Simulation summary

Task: estimate the revTPSS result for Ga2PSb (R3m) (-2% biaxial strain in the (0001) plane).
Answer: N(E) within ~0.2 eV of EF 0.033 states/eV per atom, strain energy 8.480 meV/atom and avg. in-plane stress (+ = tension) -2.795 GPa

Task: estimate the DFT-PBE result for WPdSi (I4mm, no. 107) (using the WGeSi cell parameters).
Answer: N(E) within ~0.2 eV of EF 0.877 states/eV per atom and ⟨vF⟩ 4.163 10⁵ m/s

Q: What does DFT-r2SCAN give for Ga4N3As (R3m)?
A: The N(E) within ~0.2 eV of EF is 0.141 states/eV per atom.

Task: estimate the PBE+D3(BJ) result for HfPtSe2Te2 (Pm) (-3% biaxial strain in the (100) plane).
Answer: N(E) within ~0.2 eV of EF 0.300 states/eV per atom, strain energy 13.97 meV/atom and avg. in-plane stress (+ = tension) -2.993 GPa

Q: What does optB86b-vdW give for PdNiGeSi (Pm, no. 6) (uniaxial strain ε = +0.8% along [100])?
A: The N(E) within ~0.2 eV of EF is 0.298 states/eV per atom.

Q: What does optB88-vdW give for MoRuSi (F-43m) (on the lattice of MoCoSi)?
A: The N(E) within ~0.2 eV of EF is 0.154 states/eV per atom and the ⟨vF⟩ is 4.307 10⁵ m/s.

Task: estimate the DFT-PBE result for Ti2VMoN4 (Cm, no. 8) ((010)-plane biaxial strain: +3.6%, cell clamped out of plane).
Answer: N(E) within ~0.2 eV of EF 0.470 states/eV per atom, strain energy 41.41 meV/atom and avg. in-plane stress (+ = tension) 17.38 GPa

Q: What does DFT (LDA) give for L12 ScIn3 (uniaxial strain ε = -3.6% along [111])?
A: The N(E) within ~0.2 eV of EF is 0.490 states/eV per atom.

Task: estimate the DFT-PBEsol result for Cr2TiS4 (C2/m) (+2% uniaxial strain along [001]).
Answer: N(E) within ~0.2 eV of EF 0.517 states/eV per atom, spin polarization P close to the Fermi level 29.32 %, largest on-site spin moment 2.449 Bohr magnetons, strain energy 2.327 meV/atom and σ_uniaxial (tensile > 0) 2.324 GPa

Q: What does rVV10 give for TaWMoS6 (P3m1, no. 156) ((0001) biaxial strain, ε = +0.75%)?
A: The N(E) within ~0.2 eV of EF is 0.284 states/eV per atom, the strain energy is 1.765 meV/atom and the avg. in-plane stress (+ = tension) is 1.921 GPa.

Task: estimate the rev-vdW-DF2 result for NbO2 (I4_1/amd, no. 141) (uniaxial strain ε = +1% along [110]).
Answer: N(E) within ~0.2 eV of EF 0.252 states/eV per atom

Q: What does DFT-PBEsol give for B2 NiMn (Pm-3m) (-4.5% uniaxial strain along [111])?
A: The N(E) within ~0.2 eV of EF is 0.832 states/eV per atom, the ⟨vF⟩ is 3.282 10⁵ m/s, the spin polarization P close to the Fermi level is -54.16 %, the largest on-site spin moment is 3.287 Bohr magnetons, the strain energy is 26.12 meV/atom and the σ_uniaxial (tensile > 0) is -16.32 GPa.

Q: What does DFT-PBE give for Ag2Cd (Immm) (-2.4% biaxial strain in the (001) plane)?
A: The N(E) within ~0.2 eV of EF is 0.306 states/eV per atom and the avg. in-plane stress (+ = tension) is -2.296 GPa.

Task: estimate the PBE+D3(BJ) result for 6R-TaSe2 (R3m, no. 160) (input structure: variant 2 in space group R3m).
Answer: N(E) within ~0.2 eV of EF 0.598 states/eV per atom, free-carrier plasma energy averaged over all directions 3.394 eV, unscreened plasma energy in the basal plane 3.987 eV, bare c-axis plasma frequency ωp,c 1.663 eV, directionally averaged resistivity–mean free path product 17.22 10⁻¹⁶ Ω m² and resistivity–mean free path product in the basal plane 12.74 10⁻¹⁶ Ω m²
In the lab, TaSe2 (P63/mmc) shows a plasma energy of 0.746 eV (single crystal, along c, polarised reflectivity) and a plasma energy of 0.746 eV (along c, from the spectral weight below 2,000 cm⁻¹, by infrared reflectivity, on a single crystal).

Q: What does DFT-PBE give for BaNb3O6 (R3m, no. 160) (uniaxial strain ε = +0.5% along [0001])?
A: The N(E) within ~0.2 eV of EF is 0.340 states/eV per atom.

Q: What does DFT-PBEsol give for ZrNiGe2Si2 (F222)?
A: The N(E) within ~0.2 eV of EF is 0.575 states/eV per atom.